At the LDA level, the (110) surface of CoAgAl2 (P4/mmm) (4.0 Å film) (remark: doubtful) shows a spin polarization around the Fermi energy of -6.04 % and a maximum local spin moment of 0.134 Bohr magnetons. According to WC, a film, in (110) orientation, of NiFe (about 10 Å thick) (remark: doubtful) has a spin polarization around the Fermi energy of -69.66 %. According to PBE+D3(BJ), a two-dimensional (2D) nanosheet of VSnS2Se2 (Pm, #6) (2 layers) (remark: doubtful: differences from other cells or methods may come from unequal k-meshes, smearings or other settings) has a spin polarization around the Fermi energy of 51.12 % and a maximum local spin moment of 0.929 Bohr magnetons. According to WC, a neutral native vanadium interstitial in VNiSi (F-43m, #216) (24-atom cell) has a spin polarization around the Fermi energy of 44.68 %, a net spin magnetisation per cell of 6.07 Bohr magnetons and a maximum local spin moment of 1.107 Bohr magnetons. According to GGA-PBEsol, a (001)-oriented Fe4Co surface (I4/mmm, #139) (14.1 Å film) (remark: doubtful) has a spin polarization around the Fermi energy of -44.60 %. According to GGA-PBEsol, a Li dopant on a Ni site (Li_Ni) in rock-salt nickel monoxide (12.5% Li) (remark: not the ground state) has a spin polarization around the Fermi energy of -3.22 %. At the LDA level, a Zn dopant on an Au site (Zn_Au) in Ni7Au (Fm-3m, #225) (1 in 4) (remark: doubtful) shows a spin polarization around the Fermi energy of -54.45 % and a net spin magnetisation per cell of 14.25 Bohr magnetons. According to GGA-PBEsol, the (111) face of awaruite (Ni3Fe) (6.0 Å film) (remark: doubtful) has a spin polarization around the Fermi energy of -54.21 %. According to r2SCAN+rVV10, L12 NiPt3 (Pm-3m) has a spin polarization around the Fermi energy of -39.38 % and a maximum local spin moment of 1.062 Bohr magnetons. According to GGA-PBEsol, a Cr dopant on a Fe site (Cr_Fe) in Co2FeAl (Fm-3m, #225) (1 in 8) (remark: doubtful: the average over energy may be far from the value at the Fermi level itself, and can even change the other way) has a spin polarization around the Fermi energy of 16.27 %. At the GGA-PBE level, a (110)-oriented Fe2CoPd surface (P4/mmm, #123) (5.7 Å film) (remark: doubtful) shows a spin polarization around the Fermi energy of -59.89 %. According to GGA-PBEsol, Fe5Co3 (Im-3m, #229) has a spin polarization around the Fermi energy of -38.58 % and a maximum local spin moment of 2.696 Bohr magnetons. At the GGA-PBEsol level, a Fe dopant on a Cu site (Fe_Cu) (site 2 of 2) in CdCuO2 (P3m1, #156) (12.5% Fe) (remark: doubtful) shows a spin polarization around the Fermi energy of -7.92 % and a net spin magnetisation per cell of 6.968 Bohr magnetons. According to GGA-PBEsol, HfTi2VO8 (Cmmm) (remark: doubtful) has a spin polarization around the Fermi energy of 90.36 %. At the PBE+D3(BJ) level, TiVS4 (P2/m, #10) (remark: doubtful) shows a spin polarization around the Fermi energy of 20.36 % and a maximum local spin moment of 0.346 Bohr magnetons. According to GGA-PBEsol, the (10-10) face of MnBi (manganese bismuthide) (P63/mmc, #194) (14.6 Å film) (remark: doubtful) has a spin polarization around the Fermi energy of -1.56 %. At the GGA-PBE level, a (001)-oriented Fe2Co3 surface (I4/mmm, #139) (7.1 Å film) shows a spin polarization around the Fermi energy of -53.29 % and a maximum local spin moment of 2.606 Bohr magnetons. According to GGA-PBE, a (110)-oriented CsCl-type SiCo surface (5.9 Å film) has a spin polarization around the Fermi energy of -4.11 %. At the LAK level, a Co dopant on a Ti site (Co_Ti) in O3-NaTiO2 (1 in 7) (remark: doubtful) shows a spin polarization around the Fermi energy of 86.69 %, a net spin magnetisation per cell of 6 Bohr magnetons and a maximum local spin moment of 2.123 Bohr magnetons. According to GGA-PBE, antiperovskite Mn3AgN has a spin polarization around the Fermi energy of -10.91 % and a maximum local spin moment of 2.979 Bohr magnetons. In the lab, Mn3AgN (Pm-3m) shows an ordered moment of 3.1 μB (powder, for Mn, 4.2 K, neutron diffraction). At the GGA-PBEsol level, Ti2NbMoN4 (P3m1, #156) shows a spin polarization around the Fermi energy of -0.43 % and a maximum local spin moment of 0.344 Bohr magnetons. According to GGA-PBE, the neutral vanadium vacancy (Vac_V) (site 1 of 2) in VSiC2 (P3m1, #156) (32-atom cell) has a spin polarization around the Fermi energy of 11.59 %, a net spin magnetisation per cell of 0.807 Bohr magnetons and a maximum local spin moment of 0.163 Bohr magnetons. According to r²SCAN, SrEuSi4 (I-4m2, #119) has a spin polarization around the Fermi energy of 70.54 % and a maximum local spin moment of 6.434 Bohr magnetons. According to GGA-PBEsol, a Cu dopant on a Mn site (Cu_Mn) in MnFe2Si (Fm-3m, #225) (1 in 8) has a spin polarization around the Fermi energy of 61.52 %, a net spin magnetisation per cell of 18.47 Bohr magnetons and a maximum local spin moment of 2.471 Bohr magnetons.